Simulation summary

formula, space group, theory, result, experimental value
CoPSe, "Pca21, orthorhombic", r2SCAN meta-GGA, volume 14.5 Å³/atom, -
Cl4LiNi, "P-1, triclinic", r2SCAN+U+rVV10, mean spins with what they induce (Ni) 1 μB, -
AuGa2PdSr, "P4/nmm, tetragonal", r2SCAN meta-GGA, calculated band gap with spin-orbit coupling 0.00 eV, -
LiUO2(AsO4)·4H2O, P4/n, r2SCAN shifted to the HSE06 gap + spin-orbit coupling, refractive index at long wavelengths 1.61; electronic permittivity 2.59; refractive index at 589 nm 1.62; birefringence at long wavelengths 0.088; birefringence at 589 nm 0.087; Abbe number 53, -
GaPO3S, P1, r2SCAN meta-GGA, hole mass (at 15° from c) 2.8 m_e; hole mass (at 14° from [110]) 4.2 m_e; hole mass (at 17° from [1−1−1]) 28 m_e, -
As4Ca3Cu2Zn2, "P-3m1, trigonal", GW (G0W0@HSE06), quasiparticle weight at valence top 0.78; quasiparticle weight at conduction bottom 0.80, -
FrPt2S3, "R-3m, rhombohedral", r2SCAN+rVV10 shifted to the HSE06 gap, refractive index at long wavelengths 2.69; electronic permittivity 7.24; refractive index at 589 nm 3.10; birefringence at long wavelengths 0.520; birefringence at 589 nm 0.780; onset of direct absorption at 1 per μm 2.24 eV, -
RhPd4Pt4, I4/mmm, r2SCAN meta-GGA, mean Bader charge (Rh) 0.27 e; mean Bader charge (Pd) 0.08 e; mean Bader charge (Pt) -0.15 e, -
GaO4Ta, "Pbcn, orthorhombic", HSE06 hybrid DFT, calculated least direct gap 4.70 eV; calculated band gap with spin-orbit coupling 4.65 eV; calculated least direct gap with spin-orbit coupling 4.69 eV, "GaO4Ta (P2/c): band gap = 4.61 eV (powder, diffuse reflectance)"
As4Fe2Pd2Zr3, "Pm, monoclinic", r2SCAN meta-GGA, magnetisation 0.25 T; spin polarisation at Fermi level -48 %, -
Cl9Cr2InTl3, "P-3m1, trigonal", r2SCAN+U+rVV10, "sizes of spin moments (with spin-orbit coupling, Cr) 3.60 μB", -
MoPtTa6, "I4/mmm, tetragonal", r2SCAN meta-GGA, shear modulus 91.9 GPa; Young's modulus 243 GPa; Poisson ratio 0.32; density 16.6 g/cm³; hydrostatic bulk modulus 229 GPa; universal anisotropy index 0.24, -
Nb6Mo5Ir, Immm, r2SCAN meta-GGA, states at Fermi level with spin-orbit coupling 0.53 per eV per atom, -
Ga3La2Rh4Sn, "P-4m2, tetragonal", r2SCAN meta-GGA, colour CIELAB (L*) 79; colour CIELAB (a*) -3; colour CIELAB (b*) 4; colour CIELAB (C*) 5, -
o'-P2O5, Pnma, r2SCAN+rVV10, formation energy -2.16 eV/atom, "P4O10 (phase not stated): formation enthalpy = -713.2 kcal/mol (298 K, relative to white phosphorus)"
C4H13NO6P2Zn, P-1, r2SCAN+rVV10, nearest neighbours (H–O) 1.00 Å; nearest neighbours (N–H) 1.03 Å; nearest neighbours (H–C) 1.09 Å; nearest neighbours (P–O) 1.52 Å; nearest neighbours (Zn–O) 1.91 Å, -